Computed values

U2RuN2 (space group I4/mmm, #139)
functional: r2SCAN
energy of formation: -1.22 eV/atom

Tl3TaS4 (space group P-43n, #218)
functional: r2SCAN+rVV10
volume: 32.1 Å³/atom
observed: Tl3TaS4 (I-43m): volume = 28.20 Å³/atom (diffraction)

LiMnSb (space group P4222)
functional: r2SCAN
density: 4.55 g/cm³
cohesive energy: 2.92 eV/atom

Ni2Mn3F10 (space group C2/m, #12), transition: Curie
functional: r2SCAN+U fit to orders, mean field
mean-field Curie temperature by the fit to orders: 93 K

Sr2CoWO6 (space group C2/m)
functional: r2SCAN+U
energy of formation: -2.63 eV/atom

Ba2ThSnO6 (space group R-3, #148)
functional: HSEsol
net moment: 0.00 μB/atom

MnCrS2 (space group C2/m, #12)
functional: HSE06
computed least direct gap: 2.02 eV

LaZrSe2 (space group R-3m, #166)
functional: r2SCAN
net moment: 0.00 μB/atom

Tl4Ti3F13 (space group I-4m2, #119)
functional: r2SCAN+U
volume: 17.3 Å³/atom

Ba2HfO4 (space group I4/mmm)
functional: an optimally tuned hybrid with spin-orbit coupling
computed band gap: 5.53 eV

MoTcF6 (space group P4/mmm, #123)
functional: r2SCAN+U
energy of formation: -2.41 eV/atom

Cd3ZnS4 (space group P-43m, #215)
functional: r2SCAN
energy of formation: -0.84 eV/atom